First-principles data

| formula | space group | system | theory | remark | calculated minimum direct band gap [eV] | experiment |
|---|---|---|---|---|---|---|
| In2SeS | P-3m1 | +1% biaxial strain in the (0001) plane | PBE+D3(BJ) | - | 0.413 | - |
| Hf3TiO8 | Amm2 | - | SCAN | - | 3.364 | - |
| CdIn2Se4 | P-42m | biaxially strained by +1% in the (001) plane, cell otherwise fixed | mBJ | - | 1.840 | unstrained CdIn2Se4 (P-42m): smallest direct gap 1.72 eV (photocurrent spectral response in a photoelectrochemical cell) |
| YLuAl2O6 | P-3m1 | under biaxial strain of -0.8% in the (0001) plane | HSE06@PBE | - | 5.755 | - |
| TaSbO5 | I4mm | - | r2SCAN | - | 2.603 | - |
| ordered CuGa0.5Al0.5O2 | P-3m1 | - | GW (G₀W₀@PBE) | - | 2.998 | - |
| TiPBr | P3m1 | under biaxial strain of -1% in the (0001) plane | HSE06 | - | 1.981 | - |
| K2PdC2 | P-3m1 | keeping the Rb2PdC2 lattice | PBEsol | - | 1.247 | unstrained K2PdC2 (P-3m1): smallest direct gap 2.55 eV (powder, diffuse reflectance) |
| Ge2SiN4 | P21/m | - | HSE06@PBE | - | 4.686 | - |
| ordered In0.25Ga0.75Te0.5Se0.5 | P3m1 | under biaxial strain of -1.5% in the (0001) plane | PBEsol+D3(BJ) | doubtful: the gap is so narrow that the bands may be crossed or inverted | 0.020 | - |
| Al2O3 | R-3 | - | PBE0@PBE | - | 8.212 | Al2O3 (R-3c): band gap 9.0 eV |
| CSi3O8 | P3m1 | - | r²SCAN+rVV10 | - | 5.676 | - |
| CsCl-type CsAu | - | - | HSE06 | - | 1.930 | - |
| ilmenite-type ZnSiO3 | R-3 | - | GW (G₀W₀@PBE) | - | 6.319 | - |
| BaCaTi2O6 | Imm2 | -2% biaxial strain in the (001) plane | LDA | - | 2.332 | - |
| rock-salt BaSe | Fm-3m | - | HSE06@PBE | - | 2.971 | smallest direct gap 3.66 eV (NaCl structure, 2 K, at X) |
| CuAu-I Al0.5Ga0.5As | - | - | GW (G₀W₀@LDA) | - | 1.277 | - |
| HfSiC2 | P63mc | on the lattice of TiSiC2 | HSE06 | - | 1.696 | - |
| anatase-type SnO2 | - | - | optB88-vdW | - | 1.339 | SnO2 (P42/mnm): band gap 3.6 eV (bulk) |
| ordered InSe0.75S0.25 | P3m1 | under biaxial strain of +0.75% in the (0001) plane | HSE06@PBE | - | 0.962 | - |
| ordered Sn1.5Ge0.5SiN4 | C2 | - | PBE | - | 1.016 | - |
| Ga2SbAs | P-4m2 | -1.5% biaxial strain in the (100) plane | HSE06@PBE | doubtful: the step to a band edge, which was taken from another method's bands, may not hold here | 0.900 | unstrained GaAs0.5Sb0.5 (alloy, F-43m): band gap 0.81 eV |
| LuAlTa2Se8 | Cm | - | HSE06 | - | 1.103 | - |
| KAuO2 | Cmcm | - | PBEsol | doubtful | 1.919 | - |